First-principles data

Q: What does WC give for α-quartz SiO2 [P3221]?
A: The volume is 13 Å³ per atom.
In the lab, it shows a volume of 12.56 Å³/atom (diffraction).

Q: What does EAM (force field) give for tetragonal FePt$_2$Ni$_9$ [P4/mmm] (uniaxial strain ε = -2% along [001])?
A: The volume is 11 Å³ per atom.

Task: estimate the PBEsol result for BaSrPCl [P4/mmm].
Answer: volume 30 Å³ per atom

Task: estimate the PET-OMat-S (machine-learned potential) result for tetragonal SrFeNO$_2$ [P4/mmm].
Answer: volume 12 Å³ per atom